Calculated properties

Calculations on SmOCl in P4/nmm with GGA-PBEsol yield a length of lattice vector a of 3.918 Å, a c-axis lattice parameter of 6.708 Å, a ρ$_{calc}$ of 6.510 g/cc, an avg. NN distance r$_{NN}$ of 2.540 Å and a minimum distance between any two atoms of 2.282 Å. Experiment gives it a = 3.982, c = 6.721 Å (PbFCl type).

Calculations on Cd$_2$AgCCl in Pm with GGA-PBE yield a length of lattice vector a of 4.426 Å, a cell parameter along the b axis of 4.638 Å and a c-axis lattice parameter of 4.638 Å.

Calculations on P$_{\mathrm{C}}$ in AlGaCr$_4$C$_2$ in P-6m2 (dopant: P, 25%) with GGA-PBE yield a length of lattice vector a of 2.860 Å, a c-axis lattice parameter of 13.13 Å, a mean dopant–neighbour distance over the 6 closest atoms of 2.340 Å and a relative change in volume per atom of 4.651 %.

Calculations on Sc$_{\mathrm{Al}}$ (site 2 of 3) in ordered Ga$_{0.25}$Al$_{0.75}$N in Pm (dopant: Sc, 8.33%) with GGA-PBEsol yield a length of lattice vector a of 5.067 Å, a cell parameter along the b axis of 3.157 Å, a c-axis lattice parameter of 5.454 Å, a mean dopant–neighbour distance over the 4 closest atoms of 2.053 Å and a relative change in volume per atom of 2.008 %.

Calculations on BiCl in C2/m with r2SCAN+D3(BJ) yield a length of lattice vector a of 12.79 Å, a cell parameter along the b axis of 4.166 Å and a c-axis lattice parameter of 9.996 Å.

With PBE+D3(BJ), we obtain for Sb$_{\mathrm{S}}$ (next to 2 Nb and 1 W) in WNbS$_2$Se$_2$ in Cm (1-in-12 replacement) a length of lattice vector a of 12.38 Å, a cell parameter along the b axis of 3.286 Å, a c-axis lattice parameter of 5.707 Å, a mean dopant–neighbour distance over the 3 closest atoms of 2.838 Å and a relative change in volume per atom of 1.010 %.

Calculations on Si$_{\mathrm{P}}$ (site 1 of 3) in Nb$_3$AsP$_2$ in C2 (dopant: Si, 8.33%) with GGA-PBE yield a length of lattice vector a of 4.803 Å, a cell parameter along the b axis of 11.52 Å, a c-axis lattice parameter of 7.577 Å, a mean dopant–neighbour distance over the 6 closest atoms of 2.601 Å and a relative change in volume per atom of 0.375 %.

Calculations on S$_{\mathrm{C}}$ in Ti$_4$CN$_3$ in Pm-3m (1-in-4 replacement) with GGA-PBEsol yield a length of lattice vector a of 4.273 Å, a mean dopant–neighbour distance over the 6 closest atoms of 2.294 Å and a relative change in volume per atom of 3.288 %.

Calculations on Nb$_{\mathrm{W}}$ in ordered W$_{0.5}$Mo$_{0.5}$O$_2$ in P-6m2 (1-in-4 replacement) with PBE+D3(BJ) yield a length of lattice vector a of 2.843 Å, a c-axis lattice parameter of 9.920 Å, a mean dopant–neighbour distance over the 6 closest atoms of 2.073 Å and a relative change in volume per atom of 0.629 %.

With GGA-PBE, we obtain for rock salt HfC in Fm-3m a length of lattice vector a of 4.647 Å, a ρ$_{calc}$ of 12.61 g/cc, an avg. NN distance r$_{NN}$ of 2.324 Å and a minimum distance between any two atoms of 2.324 Å. In experiments on it, a = 4.64 Å (powder, X-ray diffraction) and the density is 12.7 g/cm³ (face-centred cubic, theoretical density).

With GGA-PBE, we obtain for Cu$_{\mathrm{Fe}}$ in Fe in I4/mmm (1-in-32 replacement) a length of lattice vector a of 2.426 Å, a c-axis lattice parameter of 3.685 Å, a mean dopant–neighbour distance over the 12 closest atoms of 2.519 Å and a relative change in volume per atom of 0.679 %.

Calculations on Nb$_{\mathrm{W}}$ in WSBr in F-43m (1-in-8 replacement) with GGA-PBE yield a length of lattice vector a of 10.10 Å, a mean dopant–neighbour distance over the 3 closest atoms of 2.403 Å and a relative change in volume per atom of 1.189 %.

Calculations on ordered Sn$_{0.5}$Si$_{0.5}$O$_2$ in C222$_1$ with GGA-PBE yield a length of lattice vector a of 7.428 Å, a cell parameter along the b axis of 7.431 Å, a c-axis lattice parameter of 7.570 Å, a ρ$_{calc}$ of 3.351 g/cc, an avg. NN distance r$_{NN}$ of 1.700 Å and a minimum distance between any two atoms of 1.649 Å.

With GGA-PBE, we obtain for Ge$_2$BiSbTe$_5$ in Cm a length of lattice vector a of 13.77 Å, a cell parameter along the b axis of 6.168 Å, a c-axis lattice parameter of 9.716 Å, a ρ$_{calc}$ of 6.218 g/cc, an avg. NN distance r$_{NN}$ of 2.872 Å and an interaxial angle β in the conventional cell of 133.9 deg.

Calculations on M-YTaO4 in C2/c with r²SCAN yield a length of lattice vector a of 6.989 Å, a cell parameter along the b axis of 10.97 Å, a c-axis lattice parameter of 5.059 Å, a ρ$_{calc}$ of 7.535 g/cc, an avg. NN distance r$_{NN}$ of 1.960 Å and an interaxial angle β in the conventional cell of 130.6 deg. In the lab, it shows b = 10.931 Å (powder X-ray diffraction, on the paper's own axes). In the lab, YTaO4 (phase not stated) shows a density of 7.5 g/cm³ (Nb-activated phosphor).

Calculations on ordered In$_{0.5}$Ga$_{0.5}$N in Pmc2$_1$ with GGA-PBE yield a length of lattice vector a of 3.382 Å, a cell parameter along the b axis of 5.915 Å, a c-axis lattice parameter of 5.515 Å, a ρ$_{calc}$ of 6.399 g/cc, an avg. NN distance r$_{NN}$ of 2.023 Å and a minimum distance between any two atoms of 1.964 Å.

Calculations on C$_{\mathrm{As}}$ in ordered AlP$_{0.75}$As$_{0.25}$ in Amm2 (1-in-4 doping, with -1.2% equibiaxial strain parallel to (001)) with LDA yield a length of lattice vector a of 3.838 Å, a cell parameter along the b axis of 7.675 Å, a c-axis lattice parameter of 10.78 Å, a mean dopant–neighbour distance over the 4 closest atoms of 1.974 Å and a relative change in volume per atom of -2.800 %.

Calculations on NiLiO$_2$ in I4$_1$/amd with GGA-PBE yield a length of lattice vector a of 4.005 Å, a c-axis lattice parameter of 8.346 Å, a ρ$_{calc}$ of 4.844 g/cc, an avg. NN distance r$_{NN}$ of 1.923 Å and a minimum distance between any two atoms of 1.893 Å. Experimentally, NiLiO2 (layered, R-3m) has a density of 4.8 g/cm³ (theoretical (crystallographic) density).

Calculations on ZrSiS in P4/nmm with r²SCAN yield a length of lattice vector a of 3.547 Å, a c-axis lattice parameter of 8.158 Å, a ρ$_{calc}$ of 4.898 g/cc, an avg. NN distance r$_{NN}$ of 2.611 Å and a minimum distance between any two atoms of 2.508 Å. As measured, it has a = 3.546, c = 8.055 Å (tetragonal layered) and a density of 4.96 g/cm³ (tetragonal, calculated from X-ray cell).

With r²SCAN, we obtain for Ga$_{\mathrm{Zn}}$ in BiZnK in P4/nmm (dopant: Ga, 12.5%) a length of lattice vector a of 4.797 Å, a c-axis lattice parameter of 8.092 Å, a mean dopant–neighbour distance over the 4 closest atoms of 2.893 Å and a relative change in volume per atom of 1.082 %.

Calculations on AlInO$_3$ in Cm with GGA-PBEsol yield a length of lattice vector a of 12.06 Å, a cell parameter along the b axis of 3.141 Å, a c-axis lattice parameter of 5.920 Å and an interaxial angle β in the conventional cell of 96.31 deg.

With GGA-PBE, we obtain for FeCoB2 in Pmn21 a length of lattice vector a of 2.991 Å, a cell parameter along the b axis of 5.318 Å, a c-axis lattice parameter of 3.956 Å, a ρ$_{calc}$ of 7.199 g/cc, an avg. NN distance r$_{NN}$ of 1.959 Å and a minimum distance between any two atoms of 1.810 Å.

With GGA-PBEsol, we obtain for Al$_{\mathrm{Ge}}$ in TiLi$_2$GeO$_5$ in P4/nmm (1-in-4 replacement) a length of lattice vector a of 6.596 Å, a c-axis lattice parameter of 4.450 Å, a mean dopant–neighbour distance over the 4 closest atoms of 1.764 Å and a relative change in volume per atom of 0.320 %.

Calculations on ordered Ga$_{0.2}$Al$_{0.8}$N in R3m with GGA-PBEsol yield a length of lattice vector a of 3.113 Å and a c-axis lattice parameter of 38.12 Å.